Calculated properties

| formula | symmetry | case | method | result | experimental value |
|---|---|---|---|---|---|
| TaNb2W4Cr | R-3m | - | BLYP | density of states within about 0.2 eV of the Fermi level 0.562 states/eV per atom | - |
| ordered Cd0.2Zn0.8Se | I-4m2 | - | HSE06 | calculated smallest direct gap 2.104 eV | Cd0.2Zn0.8Se (alloy, zincblende, F-43m): band gap 2.37 eV (film, 300 K, spectroscopic ellipsometry) |
| ordered SbGaS0.5Se2.5 | P-3m1 | uniaxial strain ε = +1% along [11-20] | HSE12s | calculated band gap 0.00 eV | - |
| MnAlB | Cmmm | - | r²SCAN | density of states within about 0.2 eV of the Fermi level 0.369 states/eV per atom | - |